DFT results

According to DFT (PBEsol), a neutral As monovacancy (V_As) (site 2 of 2) in Ga6P2As3Sb in Pmm2 (24-atom supercell, referenced to the pure elements) has a formation energy of 2.78 eV.

At the HISS level, a neutral Fe interstitial in LaFeSi3 in I4mm (25-atom cell) (remark: doubtful: the average over energy may be far from the value at the Fermi level itself, and can even change the other way) shows a N(E) within ~0.4 eV of E_F of 0.274 states/eV per atom.

According to r2SCAN meta-GGA, a neutral Cl monovacancy (V_Cl) (4-fold site) in KMgCl3 in P4/mbm (40-atom supercell, referenced to the pure elements) has a formation energy of 4.80 eV.

At the HSE06 hybrid DFT level, LiCu2TaSeS3 in Cm shows a mixing enthalpy with respect to P-42m LiCu2TaSe4 and P-42m LiCu2TaS4 of -2.004 meV atom⁻¹.

At the OFR2 level, Pt2AuSn6 in P-31m (remark: doubtful: it includes the strain energy of another functional's geometry) shows a formation enthalpy of -0.28 eV per atom.

According to optB88-vdW, a (001) slab of SrBiAs in Cmcm (8.7 Å thick) has a calculated bandgap of 0.00 eV.

At the r2SCAN meta-GGA level, a neutral P monovacancy (V_P) (next to 6 Hf and 3 Rh) in HfRhP in P31m (calculated in a cell of 27 atoms) shows an average nearest-neighbor outward relaxation at the defect site of -0.028 Å and a maximum change in position of a host atom of 0.160 Å.

According to PBEsol+DMFT, Cr substituting for In in CuAu-ordered CuInS2 in P-4m2 (1 in 8) has a maximum dynamically screened moment of a d shell in the paramagnetic state of 3.748 μ_B and a largest instantaneous d-shell magnetic moment of 3.913 μ_B.

At the vdW-DF-C09 level, a two-dimensional crystal of TiSnSe4 in C2/m (4 monolayers) shows an electron work function of 5.99 eV.

At the DFT (PBEsol) level, a Si dopant on a Bi site (Si_Bi) (site 2 of 2) in Sr2Bi2O5 in Pnma (substitution level 1/8) (remark: doubtful) shows a total spin moment m_s of the cell of 0.333 μ_B and a largest local magnetic moment (spin contribution) of 0.021 μ_B.

At the HSE06 hybrid DFT level, P substituting for Te (8-fold site) in Ni6GeTe2 in I4mm (1 in 8) shows a N(E) within ~0.4 eV of E_F of 0.364 states/eV per atom.

According to DFT-LDA, BaZrO3 in R-3 has a m_e* of 0.49 mₑ.

According to HSE06 hybrid DFT, a Cd dopant on an Al site (Cd_Al) (next to 6 Al and 6 W) in Ti2W2AlC3 in P-6m2 (Cd doping level: 25%) has a N(E) within ~0.4 eV of E_F of 0.351 states/eV per atom.

According to HSE12s, a (110) slab of Mg3BN3 in P4/mmm (8.7 Å thick) has an E_vac − E_CBM of 2.79 eV.

According to r2SCAN+rVV10, Y6Pt13Ga4 in Im-3m has a N(E) within ~0.4 eV of E_F of 0.349 states/eV per atom.

At the v2-sregTM level, In2Al2P3As in Cm shows a calculated maximum gap around the Fermi energy of 1.266 eV and a calculated HOMO-LUMO gap of 1.266 eV.

At the r2SCAN+rVV10 level, a two-dimensional crystal of Ge2Bi2Se5 in P-3m1 (1 monolayer) shows an E_vac − E_CBM of 4.77 eV.

At the r2SCAN meta-GGA level, a (100) slab of Mg3Ir2Cu in Cmmm (6.4 Å thick) shows an average nearest-neighbour interatomic distance of 2.598 Å, a z_max − z_min of the slab's atomic positions of 5.357 Å and a shortest interatomic distance of 2.494 Å.

At the mBEEF level, a Cd dopant on an Ag site (Cd_Ag) in AgInSn2 in P4/mmm (substitution level 1/9) (remark: doubtful: it includes the strain energy of another functional's geometry) shows an energy of substitution of 0.12 eV.

At the HSE06 hybrid DFT level, a (110) slab of Zr2ZnIn in P4/mmm (4.3 Å thick) shows a calculated bandgap of 0.00 eV.

At the DD-r2SCANH level, CdZn5Se6 in Cm shows a calculated maximum gap around the Fermi energy of 2.595 eV and a calculated HOMO-LUMO gap of 2.595 eV. Experimentally, CdZn5Se6 (alloy, F-43m) has a band gap of 2.43 eV (295 K, free-exciton photoluminescence).

At the PET-OMat-S (machine-learned potential) level, TiTaPt2AlCu3 in Pmm2 (remark: doubtful: the cell and its end members may not have kept one structure) shows a mixing enthalpy with respect to Pmm2 TiTaPt2Al4 and Pmm2 TiTaPt2Cu4 of -7.300 meV atom⁻¹.

According to HSE12s+SOC, a (10-10)-oriented slab of Y3PtIn3Sn2 (~13 Å thick, indexed on the ordered crystal's axes, outermost Sn replaced by Ge) has a N(E) within ~0.2 eV of E_F of 0.287 states/eV per atom.

According to vdW-DF3-opt1, the (001) surface of InSeO3F in P-1 (6.5 Å film) has an E_vac − E_CBM of 3.87 eV.